Calculated properties

rocksalt aluminum nitride; HSEsol; calculated minimum direct band gap: 7.338 eV [experimental value: AlN (F-43m): smallest direct gap = 5.93 eV (film, spectroscopic ellipsometry)]
ordered Sn0.5Si0.5O2 in Cmmm, +0.5% biaxial strain in the (010) plane; HSE06@PBE; calculated minimum direct band gap: 3.900 eV
ordered ScIn0.5Ga0.5Se3 in R3, +1% biaxial strain in the (0001) plane; PBEsol; calculated minimum direct band gap: 0.489 eV
ordered In0.5Ga0.5S in P-6m2, at 2 GPa; GW (G0W0@PBE); calculated minimum direct band gap: 1.949 eV
Li2TaNbO6 in Fm-3m; revTPSS; calculated minimum direct band gap: 2.022 eV
InB2N3 in Cmc2_1; r2SCAN; calculated minimum direct band gap: 1.358 eV
PbPS3, free-standing 2D crystal, +4% biaxial strain in its plane; PBEsol; calculated minimum direct band gap: 1.481 eV
ordered Mg0.5Zn0.5O in P3m1; r2SCAN; calculated minimum direct band gap: 1.804 eV [experimental value: Mg0.5Zn0.5O (alloy, P63mc): band gap = 4.5 eV (film)]
Li4AgF5 in I4/mmm; PBE; calculated minimum direct band gap: 2.562 eV
MoTeBr in F-43m; HSE06@PBE; calculated minimum direct band gap: 1.223 eV
Ga2AsCl in Pmn21, +1.12% shear strain between [001] and [010]; LAK; calculated minimum direct band gap: 0.999 eV
AuAlCl4 in C2/m, at 3 GPa; HSE06@PBE; calculated minimum direct band gap: 3.202 eV
Cd2BeSeTe2 in P3m1; HSE06; calculated minimum direct band gap: 1.391 eV
tetragonal BTO, on the lattice of PbTiO3; HSE06; calculated minimum direct band gap: 4.004 eV [experimental value: unstrained BaTiO3 (tetragonal, P4mm): smallest direct gap = 3.05 eV (single crystal, 298 K, from k^2 extrapolation, optical absorption edge)]
Ruddlesden-Popper Ba3Zr2S7 in I4/mmm; PBE; calculated minimum direct band gap: 0.705 eV [experimental value: Ba3Zr2S7 (P42/mnm): band gap = 1.28 eV (single crystal, 295 K, photoluminescence peak)]
SrPbTi2O6 in I-42m; PBEsol+U; calculated minimum direct band gap: 2.182 eV